Calculated properties

DFT-r2SCAN predicts that Sn₂SbTeSe₃ (space group C2) has a formation energy from the elements of -0.27 eV atom⁻¹.
Measurements on Pt3Sn (Pm-3m) find a formation enthalpy of -200 kJ/mol (give or take 0.022, at 298 K, by direct calorimetry). DFT (LDA) gives L12 Pt3Sn (space group Pm-3m) (remark: doubtful: it includes the strain energy of another functional's geometry) a formation energy from the elements of -0.41 eV atom⁻¹.
MS-PBEl predicts that Zn₃RhLa₃Ge₂ (space group P6̄2m) (remark: doubtful: it includes the strain energy of another functional's geometry) has a formation energy from the elements of -0.69 eV atom⁻¹.
DFT (LDA) predicts that MgCd3S2Te2 (space group Cm) (remark: doubtful: it includes the strain energy of another functional's geometry) has a formation energy from the elements of -0.66 eV atom⁻¹.
DFT-PBEsol gives Nb4NiPt3Si8 (space group I-42m) a formation energy from the elements of -0.61 eV atom⁻¹.
DFT-PBEsol predicts that GaAuBa (space group P2₁3) has a formation energy from the elements of -0.66 eV atom⁻¹.
r²SCAN+D3(BJ) gives Ta2Se5 (space group Pmmn) a formation energy from the elements of -0.54 eV atom⁻¹.
rMS-RPBEl gives PtTa₅ (space group Cmmm) (remark: doubtful: it includes the strain energy of another functional's geometry) a formation energy from the elements of -0.25 eV atom⁻¹.
DFT-HSE06 predicts that Pt₃Ba₈S (space group R3̄m) has a formation energy from the elements of -0.89 eV atom⁻¹.
TM predicts that Cu₄PdPt₄ (space group I4/mmm) (remark: doubtful: it includes the strain energy of another functional's geometry) has a formation energy from the elements of -0.08 eV atom⁻¹.
DFT (LDA) predicts that IrKF₆ (space group R3̄m) (remark: doubtful: it includes the strain energy of another functional's geometry) has a formation energy from the elements of -2.14 eV atom⁻¹.
r²SCAN+SOC gives In₅S₇ (space group C2/m) (remark: doubtful: it includes the strain energy of another functional's geometry) a formation energy from the elements of -0.69 eV atom⁻¹.
DFT-HSE06 predicts that RuInPb (space group Imma) has a formation energy from the elements of 0.13 eV atom⁻¹.
DFT-r2SCAN gives Ca2TaNb3Ru6 (space group I4mm) a formation energy from the elements of -0.27 eV atom⁻¹.
MACE-MPA-0 (machine-learned potential) gives PdAg₂O₂ (space group C2/m) a formation energy from the elements of -0.29 eV atom⁻¹.
MACE-MPA-0 (machine-learned potential) gives ZnCd₅S₂Se₄ (space group P31m) a formation energy from the elements of -0.66 eV atom⁻¹.
Measurements on Mo2S3 (P21/m) find a formation enthalpy of -387 kJ/mol (298 K). SevenNet-l3i5 (machine-learned potential) predicts that Mo₂S₃ (space group P2₁/m) has a formation energy from the elements of -0.72 eV atom⁻¹.
MS-PBEl predicts that Sn₂Cd₂AsP₃ (space group Fmm2) has a formation energy from the elements of -0.07 eV atom⁻¹.
r²SCAN+SOC gives Cu₃Hg₃AgPt (space group Pmmm) (remark: doubtful: it includes the strain energy of another functional's geometry) a formation energy from the elements of 0.08 eV atom⁻¹.
BEEF-vdW gives CaLa2Ni4Ga2 (space group C2/m) (remark: doubtful: it includes the strain energy of another functional's geometry) a formation energy from the elements of -0.45 eV atom⁻¹.
r²SCAN+rVV10 gives Ni₃Pd₂PtMnFe (space group Pm) a formation energy from the elements of -0.11 eV atom⁻¹.
DFT-r2SCAN gives Ce4B3C5 (space group Pmm2) a formation energy from the elements of -0.45 eV atom⁻¹.
MACE-MPA-0 (machine-learned potential) predicts that Ni₂RuCoSi₂ (space group Pmn2₁) has a formation energy from the elements of -0.50 eV atom⁻¹.
DFT-HSE06 predicts that Ni₄Ti₃ZrGe₄ (space group P4̄3m) has a formation energy from the elements of -0.79 eV atom⁻¹.